MgHf2C (space group R3m) | optB88-vdW | density of states within about 0.2 eV of the Fermi energy: 0.637 states/eV per atom | average band velocity magnitude at EF: 3.183 10⁵ m/s | total-energy difference E − E_P63/mmc: 7.87 meV per atom
chalcopyrite zinc germanium arsenide (space group I-42d), ε_biax = +1.2% in the (110) plane | DFT (PBEsol) | volume: 23 Å^3/atom [expt.: unstrained ZnGeAs2 (I-42d): volume = 22.40 Å³/atom (diffraction)]
ordered ZnS0.75Te0.25 (space group R3m), -4.5% strain along the [0001] axis, no transverse cell relaxation | PET-OMAD-S (machine-learned potential) (remark: without LO-TO splitting) | maximum zone-center phonon frequency (no LO-TO splitting): 363 cm-1
KLi2SbSeS3 (space group Cm) | DFT (PBEsol) | hole eff. mass (directional harmonic avg.): 1.284 m_0 | GH: 13.32 GPa | VRH Young's modulus: 34.05 GPa | maximum phonon frequency at Γ (simulation cell): 368.8 cm-1 | mixing enthalpy with respect to I-42m KLi2SbSe4 and I-42m KLi2SbS4: 2.351 meV per atom | polycrystalline Poisson's ratio ν (Hill average): 0.278
Pt3Au2 (space group P-3m1) | r2SCAN meta-GGA | minimum optical phonon frequency ω_min at the Γ point (imaginary modes negative): 22.35 cm-1
ordered W0.5Mo0.5S1.75Se0.25 (space group P3m1), ε_biax = +0.75% in the (0001) plane | HSE06+D3(BJ) | volume: 17 Å^3/atom
Lu3GeSe2 (space group Immm) | HSE06 hybrid DFT | enthalpy of formation: -1.6 eV/atom
PtMn (space group Pm-3m) | DFT-LDA (remark: not the ground state) | magnetic moment per atom: 2.1 μB/atom
vanadium pentoxide (V2O5) (space group P-1) | HISS (remark: doubtful: it relaxed to a cell whose proportions differ from the given one's by over 8%) | volume: 14 Å^3/atom [expt.: V2O5 (Pmmn): volume = 12.65 Å³/atom (diffraction)]
Be2CuGaTe4 (space group I-42m) | GAM (remark: doubtful: it includes the strain energy of another functional's geometry) | enthalpy of formation: 0.0 eV/atom
YLu2ScO6 (space group P1) | optB88-vdW (remark: doubtful: it includes the strain energy of another functional's geometry) | enthalpy of formation: -3.9 eV/atom
ordered HgSe0.5S0.25Te0.25 (space group Amm2) | HSE06 hybrid DFT | enthalpy of formation: -0.3 eV/atom
carbon subsulfide (C3S2) (space group Cmce) | optPBE-vdW | volume: 22 Å^3/atom
Ag3AuAl4 (space group P4/mmm) | HISS+SOC | calculated VBM–CBM gap: 0.0 eV
ordered Mg0.5Cd0.5Ga2O4 (space group F-43m) | PET-MAD-S 1.6 (machine-learned potential) | GH: 63.99 GPa | VRH Young's modulus: 171.4 GPa | c11: 222.2 GPa | c12: 155.6 GPa | c44: 98.87 GPa | polycrystalline Poisson's ratio ν (Hill average): 0.339
LaPtZn (space group P-6m2) | HSE06 hybrid DFT | volume: 23 Å^3/atom
In2AlGaS4 (space group P1) | DFT (PBEsol) | compression modulus: 35 GPa
CoCuPt8 (space group Cmmm) | r2SCAN meta-GGA | magnetic moment per atom: 0.4 μB/atom
NbNi (space group P4/mmm), on the lattice of NbPt | DFT-LDA | density of states within about 0.2 eV of the Fermi energy: 0.996 states/eV per atom | average band velocity magnitude at EF: 4.076 10⁵ m/s | maximum site-projected spin moment: 0.000 Bohr magnetons
Mg5OSe4 (space group I-4m2) | HSE06 hybrid DFT | calculated lowest direct band-gap energy E_dir: 3.631 eV
barium peroxide (BaO2) (space group Immm) | DFT (PBEsol) | ε∞ (isotropic average): 3.529 | orientationally averaged refractive index in the long-wavelength limit: 1.878 [expt.: BaO2 (I4/mmm): refractive index = 1.775 (at 589 nm, middle principal value)]
Cd5HgZn2S8 (space group P3m1) | Stillinger-Weber (force field) | minimum optical phonon frequency ω_min at the Γ point (imaginary modes negative): 29.31 cm-1
wurtzite AlP (space group P63mc), +1% biaxial strain in the (0001) plane | DSH | calculated VBM–CBM gap: 2.8 eV [expt.: unstrained AlP (F-43m): band gap = 2.45 eV (300 K, indirect)]
Mg3Zn3S2Se2Te2 (space group P1) | r2SCAN+D3(BJ) | ε∞ (isotropic average): 5.409 | orientationally averaged refractive index in the long-wavelength limit: 2.326
Rb2KTeH (space group P4/mmm) | HSE06 hybrid DFT | lattice parameter a: 5.592 angstrom | unit cell dimension c: 5.466 angstrom | mass per unit volume: 3.289 g/cc | average nearest-neighbor distance: 2.994 angstrom
Ag2CO3 (space group P21/m), at 10 GPa | CAM-B3LYP | volume: 11 Å^3/atom [expt.: Ag2CO3 (P21/m) at ambient pressure: volume = 12.57 Å³/atom (diffraction)]
Ti2SiSb3 (space group P-4m2) | SevenNet-l3i5 (machine-learned potential) | volume: 20 Å^3/atom
TiMo2Si2C5 (space group R3m), ε_biax = -2% in the (0001) plane | r2SCAN meta-GGA | volume: 11 Å^3/atom
ordered Ba0.25Sr0.25Ca0.5O (space group Cmmm) | MACE-MPA-0 (machine-learned potential) | elastic Debye temperature θD: 450.4 K
2H-silicon, under biaxial strain of +2% in the (11-20) plane, other dimensions fixed | QSGW | calculated VBM–CBM gap: 1.0 eV [expt.: unstrained Si (4H, P63/mmc): optical gap = 1.2 eV (single crystal)]
Mo6AlGe (space group Pm-3) | DFT (PBEsol) | minimum optical phonon frequency ω_min at the Γ point (imaginary modes negative): 144.7 cm-1
TiCo2Ga (space group I4/mmm) | DFT (PBEsol) | volume: 12 Å^3/atom [expt.: TiCo2Ga (Fm-3m): volume = 12.50 Å³/atom (diffraction)]